First-principles data

According to PBE, 2H-SiC (P63mc) (+1.5% biaxial strain in the (0001) plane, other dimensions held) (remark: without LO-TO splitting) has a highest phonon wavenumber at q = 0 (without LO–TO splitting) of 796 cm-1. As measured, unstrained SiC (3C (zinc blende), F-43m) has a highest zone-centre phonon of 797.5 cm⁻¹ (292 K, FTIR reflectance). According to r2SCAN, CoZn2Sb2O8 (C2/c) has a net magnetization of 0.2 μB/atom. According to PBEsol, Ge2Si (P3m1, no. 156) has a volume per atom of 22 Å³ per atom. At the PBE level, Hf3NbO8 (Pmm2) shows a density ρ of 9.405 g/cm3, an average nearest-neighbor distance ⟨dNN⟩ of 2.050 angstrom, a lattice parameter along the a axis of 3.586 angstrom, a cell length b of 7.163 angstrom, a c lattice constant of 5.199 angstrom and a mean Nb-site bond distance (CN = 4) of 2.033 angstrom. According to PBE, ordered PdGe0.25Si0.75 (Pm, no. 6) has a heat of formation of -0.5 eV atom⁻¹. At the PBE+D3(BJ) level, B2NP (P3m1) (at 4 GPa) shows a N(E) within ~0.4 eV of EF of 0.224 states/eV per atom. At the r2SCAN level, cadmium sulphide (P6_3mc, no. 186) shows a volume per atom of 25 Å³ per atom. When CdS (F-43m) is measured, the volume is 24.81 Å³/atom (diffraction). At the LDA level, VSn2S3Se3 (P3m1) (-2.4% uniaxial strain along [1-100]) shows a net magnetization of 0.1 μB/atom. According to HSE06, tetragonal BTO (P4mm, no. 99) ((001) plane strained biaxially by +0.75%) has a calculated smallest direct gap of 3.562 eV. Measurements on unstrained BaTiO3 (tetragonal, P4mm) find a smallest direct gap of 3.13 eV (single crystal, 298 K, from k^2 extrapolation, optical absorption edge). According to PBE, TiPtSi (F-43m, no. 216) (ε_[001] = -1%, uniaxial) has an εs of 23. At the PBEsol level, t-selenium (remark: doubtful: it relaxed to a cell whose proportions differ from the given one's by over 8%) shows a volume per atom of 24 Å³ per atom. Measurements on it find a volume of 27.26 Å³/atom (diffraction). At the PBE level, PTO (Amm2, no. 38) (fixed PbZrO3 cell) shows an average nearest-neighbor distance ⟨dNN⟩ of 1.972 angstrom and a mean Ti-site bond distance (CN = 6) of 2.136 angstrom.